Calculated properties

ZrZn2Al (P4/mmm) (on the lattice of ZrZn2Ga) was studied in MACE-MPA-0 (machine-learned potential), where its shear modulus (VRH average) equals 76.15 GPa, its VRH-averaged elastic modulus E equals 187.8 GPa, its elastic constant C11 equals 204.4 GPa, its elastic constant C12 equals 94.82 GPa, its elastic constant C13 equals 69.70 GPa and its elastic constant C33 equals 182.9 GPa.
Mg2Ta2VO8 (C2/c) was studied in PBE+U, where its maximum spin magnetic moment on a single atom equals 2.670 μB.
MoAsBr (P-6m2) was studied in PBE+D3(BJ), where its lattice parameter a equals 3.150 angstrom, its unit cell dimension c equals 13.41 angstrom, its D_calc equals 7.226 g/cm³ and its average nearest-neighbour interatomic distance equals 2.612 angstrom.
AlGe2TaO6 (Fm-3m) (at 2 GPa) was studied in DFT-PBEsol, where its computed minimum direct energy gap equals 1.986 eV.
InAlO3 (P63/mmc) (+0.75% biaxial strain in the (0001) plane) was studied in DFT-PBEsol, where its V/N equals 11.0 Å³ per atom.
rhombohedral BiFeO3 (R3c) was studied in AM05 (remark: doubtful: it includes the strain energy of another functional's geometry), where its ΔHf equals -1.17 eV/atom.
Within WC, Ba2SnRuO6 (P4/mmm) (remark: doubtful: it includes the strain energy of another functional's geometry) is found to have a ΔHf of -2.01 eV/atom.
Within DFT (LDA), Sr2ZrTiO6 (I4/m) (remark: doubtful: it includes the strain energy of another functional's geometry) is found to have a ΔE relative to Pmm2 of -38.02 meV atom⁻¹.
Within GFN1-xTB (tight binding), Sn2GeSi (P-4m2) is found to have a shear modulus (VRH average) of 15.84 GPa, a VRH-averaged elastic modulus E of 43.99 GPa, an elastic constant C11 of 82.78 GPa, an elastic constant C12 of 60.32 GPa, an elastic constant C13 of 55.31 GPa and an elastic constant C33 of 84.05 GPa.
Au (Fm-3m) was studied in DFT-PBE, where its elastic constant C44 equals 29.33 GPa, its Poisson's ratio (Hill) equals 0.433, its longitudinal wave velocity of the polycrystalline aggregate equals 3.080 km s⁻¹, its shear sound speed (polycrystalline) equals 1.061 km s⁻¹ and its Debye temperature derived from elastic moduli equals 137.4 K. Measurements on it find a C44 of 41.95 GPa (fcc, single crystal, 300 K), a Poisson's ratio of 0.44 (polycrystal, 295 K), a longitudinal speed of sound of 3240 m/s (293 K, hard drawn), a transverse speed of sound of 1190 m/s (fcc) and a Debye temperature of 165 K (low-temperature value).
Within B3PW91, TiSnO4 (Cmmm) is found to have a computed bandgap energy of 3.50 eV.
Within DFT-PBEsol, HfGe2TiO8 (C2/m) (-1% biaxial strain in the (010) plane) is found to have a hole effective mass (harmonic mean over directions) of 1.669 m_e, an E_strain of 2.834 meV atom⁻¹ and a ⟨σ∥⟩ (tension positive) of -4.055 GPa.